LuNbS6 [Pm], sheet, 2 layers
functional: PBE+D3(BJ)
average nearest-neighbour interatomic distance: 2.311 Å
thickness t measured between outermost atomic centres: 15.17 Å
avg. interlayer spacing: 9.018 Å

ScAlN2 [Pna21], neutral N vacancy (site 1 of 2), 32-atom cell
functional: r²SCAN+rVV10
net magnetic moment of the simulation cell (spin only): 1 Bohr magnetons
maximum local spin moment: 0.120 Bohr magnetons

Cu<sub>3</sub>Ni<sub>2</sub>, slab model of the (001) surface, ≈13-Å-thick layer, film plane {110} in the underlying cubic frame
functional: PW91
DOS within ~0.2 eV of E<sub>F</sub>: 1.037 states/eV per atom
spin polarization near the Fermi level: -46.86 %
maximum local spin moment: 0.386 Bohr magnetons

lead dibromide [No. 164]
functional: rev-vdW-DF2
unit cell dimension a: 4.417 Å
lattice parameter c: 6.306 Å
crystal density: 5.721 g/cm3
average nearest-neighbour interatomic distance: 3.058 Å
avg. interlayer spacing: 6.306 Å
expt.: PbBr2 (Pnma): density 6.7 g/cm³

BiSb<sub>3</sub>Te<sub>6</sub> [No. 6], ultrathin sheet, 2-layer
functional: PBEsol+D3
theoretical direct band gap: 0.481 eV
expt.: bulk BiSb3Te6 (alloy, R-3m): band gap 0.17 eV (FTIR absorption edge)

ordered Sc<sub>0.5</sub>Ga<sub>0.5</sub>N [No. 166], Mg<sub>Ga</sub> defect, 1 out of 7
functional: LAK
remark: doubtful: it includes the strain energy of another functional's geometry
substitution energy: -0.37 eV

Ag<sub>2</sub>Li<sub>3</sub>F<sub>5</sub> [No. 71]
functional: PET-MAD-S 1.6 (machine-learned potential)
heat of formation: -2.34 eV/atom

Si<sub>3</sub>As<sub>4</sub> [No. 215]
functional: DFT (PBE)
polycrystalline shear modulus in the Voigt-Reuss-Hill approximation: 38.13 GPa
Young's modulus E in the Hill approximation: 93.77 GPa
c<sub>11</sub>: 96.32 GPa
c<sub>12</sub>: 38.48 GPa
c<sub>44</sub>: 45.89 GPa
Voigt-Reuss-Hill Poisson ratio ν<sub>VRH</sub>: 0.229

tetragonal lanthanum orthovanadate [No. 141], Sn<sub>V</sub> defect, 1 out of 6
functional: DFT-LDA
remark: doubtful: it includes the strain energy of another functional's geometry
substitution energy: 6.92 eV

Al<sub>2</sub>AgNi [No. 160], (11-20) surface, 8.6 Å slab
functional: DFT (PBE)
average nearest-neighbour interatomic distance: 2.532 Å
vertical distance between the film's topmost and bottommost nuclei: 7.212 Å
shortest interatomic distance: 2.299 Å

In2AlNSb2 [P3m1], neutral In vacancy (4-fold site), 24-atom cell
functional: DFT (PBEsol)
average nearest-neighbor outward relaxation at the defect site: -0.493 Å
max. displacement of host atoms: 0.562 Å

vanadium disilicide, slab model of the (001) surface, approx. thickness 10 Å, Hf instead of the outermost V
functional: RPBE
DOS within ~0.2 eV of E<sub>F</sub>: 0.598 states/eV per atom

Nb<sub>3</sub>ZrC<sub>4</sub> [No. 166], (11-20) surface, 4.8 Å slab
functional: r2SCAN meta-GGA
electron work function: 3.75 eV

TiVSi<sub>2</sub> [No. 65], (010) surface, 6.3 Å slab
functional: DFT (PBEsol)
electron work function: 3.92 eV

PtPdSi4 [R-3m]
functional: DFT (PBE)
unit cell dimension a: 4.368 Å
lattice parameter c: 17.10 Å
crystal density: 7.295 g/cm3
average nearest-neighbour interatomic distance: 2.523 Å
shortest interatomic distance: 2.517 Å

CuSrBaO<sub>3</sub> [No. 12]
functional: DFT (PBE)
remark: doubtful
polycrystalline shear modulus in the Voigt-Reuss-Hill approximation: 44.40 GPa
Young's modulus E in the Hill approximation: 113.9 GPa
Voigt-Reuss-Hill Poisson ratio ν<sub>VRH</sub>: 0.282
v<sub>L</sub> (polycrystal): 5.066 km s⁻¹
S-wave velocity of the polycrystalline material: 2.790 km s⁻¹
Debye temperature Θ<sub>D</sub> from the average sound velocity: 364.9 K

CdIn2Se4 [I-42m]
functional: PBE+D3
remark: doubtful: it includes the strain energy of another functional's geometry
heat of formation: -0.61 eV/atom

cubic Laves phase Co<sub>2</sub>Ta, Pt<sub>Co</sub> defect, 1 out of 16
functional: DFT (PBE)
substitution energy: -0.24 eV

hexagonal rhenium diboride, P<sub>B</sub> defect, x_P = 25%
functional: AM05
DOS within ~0.4 eV of E<sub>F</sub>: 0.314 states/eV per atom

ordered Sn<sub>0.75</sub>Ge<sub>0.25</sub>O<sub>2</sub> [No. 65], Sb<sub>Sn</sub> defect (site 1 of 2), 1 out of 6
functional: PET-OMat-S (machine-learned potential)
substitution energy: 1.22 eV

ordered ZrTa<sub>0.5</sub>Nb<sub>0.5</sub>N<sub>2</sub> [No. 25], Sc<sub>Zr</sub> defect (site 1 of 2), x_Sc = 25%
functional: WC
DOS within ~0.4 eV of E<sub>F</sub>: 0.343 states/eV per atom

TiTa<sub>3</sub> [No. 225], (110) surface, 7.0 Å slab
functional: DFT (PBE)
theoretical energy band gap: 0.00 eV

CdHgZnS3 [P3m1]
functional: DFT (PBE)
compression modulus: 56 GPa

Al<sub>2</sub>Ga<sub>2</sub>In<sub>3</sub>ScO<sub>12</sub> [No. 146]
functional: MACE-MPA-0+D3(BJ) (machine-learned potential)
Debye temperature Θ<sub>D</sub> from the average sound velocity: 566.8 K